First-principles data

AuPSSe (R3m), 3 GPa | PBEsol | calculated band gap: 0.00 eV
CdZn2S3 (P3m1) | PBE | density: 4.250 g cm⁻³ | average distance from each atom to its closest neighbor: 2.387 Å | lattice constant a: 3.955 Å | lattice parameter c: 9.789 Å | average of the 4 shortest interatomic distances from the S site: 2.433 Å
MoTaS₂Se₂ (P3m1) | PET-OMAD-S (machine-learned potential) (remark: doubtful: it includes the strain energy of another functional's geometry) | enthalpy of formation: -0.90 eV atom⁻¹
Co5Cu (P-62m) | PBEsol | electronic density of states near the Fermi level (within about 0.2 eV): 0.731 states/eV per atom | spin polarisation near the Fermi level: -58.50 % | max. atomic spin moment ms: 1.686 μB
InGa2Al2As5 (I-4m2), +2% biaxial strain in the (001) plane | PBE+D3(BJ) | mh* (harmonic average over directions): 0.099 m0 | strain energy Es: 5.638 meV/atom | average in-plane stress (σxx + σyy)/2 (tensile > 0): 1.859 GPa
Ge₂SSe, two-dimensional crystal, ε_biax = +1.2% in plane | HSE06@PBE | electron affinity (EA): 3.19 eV
Mo₃GeSi₅ (Cm) | PET-OMat-S (machine-learned potential) | Voigt–Reuss–Hill shear modulus: 154.8 GPa | VRH Young's modulus: 366.6 GPa | ν (Hill average): 0.184 | longitudinal wave speed cL in a polycrystal: 7.742 km/s | polycrystalline transverse sound velocity: 4.816 km/s | θD^el: 658.0 K
WMo₃ (P2/m) | PBEsol | V/N: 15.5 Å³ per atom
K₂AgSb (Cmcm) | PBE | calculated direct gap Eg,dir: 1.384 eV
GeZrTiO₆ (P3m1) | PBE | mh* (harmonic average over directions): 0.959 m0
WSeO6 (P4/mmm), at 3 GPa | vdW-DF-cx | V/N: 12.4 Å³ per atom
Heusler TiFe₂Sn (Fm-3m), +2.25% shear deformation between [001] and [110] | PBE | strain energy Es: 2.326 meV/atom | shear stress τ: 2.430 GPa
Zr₂VC (P6₃/mmc) | PET-OMat-S (machine-learned potential) | enthalpy of formation: -0.22 eV atom⁻¹
rhombohedral barium titanium oxide, (0001) biaxial strain, ε = +2% | PBE | static dielectric constant κ: 28.3; vs experiment: unstrained BaTiO3 (trigonal perovskite, R3m): static permittivity = 500 (173 to 203 K, approximate, below 100 MHz)
wurtzite InN (P63mc) | r2SCAN | C44: 50.70 GPa | ν (Hill average): 0.322 | empirically estimated Vickers hardness: 8.531 GPa | longitudinal wave speed cL in a polycrystal: 5.604 km/s | polycrystalline transverse sound velocity: 2.870 km/s | θD^el: 383.1 K; vs experiment: Vickers hardness = 11.2 GPa, Debye temperature = 660 K (calorimetric, fit over narrow temperature range, heat capacity Debye fit); InN (P63mc): C44 = 55 GPa (film, grazing-incidence inelastic x-ray scattering)
GdCuSn (P6₃mc), -1% strain applied along the [1-100] axis | PBEsol (remark: doubtful) | electronic density of states near the Fermi level (within about 0.2 eV): 0.201 states/eV per atom | spin polarisation near the Fermi level: 32.09 %
Nb₂Mo₂S₅Se₃, two-dimensional crystal, ε_biax = +2% in plane | LDA | electronic density of states near the Fermi level (within about 0.2 eV): 0.526 states/eV per atom
Hf₃Nb₂C₅ (R-3m), (0001) biaxial strain, ε = +1.6% | LDA | V/N: 11.8 Å³ per atom
MgCdZn2S4 (P3m1), -3% uniaxial strain along [0001] | PBEsol | strain energy Es: 5.442 meV/atom | uniaxial stress (tension positive): -2.642 GPa
Sr2MnCoO6 (P4/mmm), +5.4% shear strain between [100] and [001] | PET-OMat-S (machine-learned potential) | strain energy Es: 9.198 meV/atom | shear stress τ: 4.633 GPa
AlNbO₄ (aluminum orthoniobate) (I-4m2) | SevenNet-l3i5 (machine-learned potential) | C44: 48.61 GPa | ν (Hill average): 0.348 | longitudinal wave speed cL in a polycrystal: 7.608 km/s | polycrystalline transverse sound velocity: 3.676 km/s | θD^el: 538.6 K
alpha-manganese monosulfide (Fm-3m), (001) biaxial strain, ε = -1.2% | PBE (remark: not the ground state) | electronic density of states near the Fermi level (within about 0.2 eV): 0.520 states/eV per atom | avg. Fermi velocity vF: 5.541 10⁵ m/s | spin polarisation near the Fermi level: -5.67 % | max. atomic spin moment ms: 3.979 μB | strain energy Es: 1.651 meV/atom | average in-plane stress (σxx + σyy)/2 (tensile > 0): -1.677 GPa; vs experiment: unstrained MnS (α, Fm-3m): ordered moment = 5 μB (for Mn, 4.2 K)
CdIn₂Se₄ (cadmium indium selenide) (Fd-3m), keeping the CdIn₂S₄ lattice | PBE (remark: doubtful) | static dielectric constant κ: 13.5
Mo₄MnSi₃ (I4/mcm) | PBE | magnetic moment: 0.27 Bohr magnetons per atom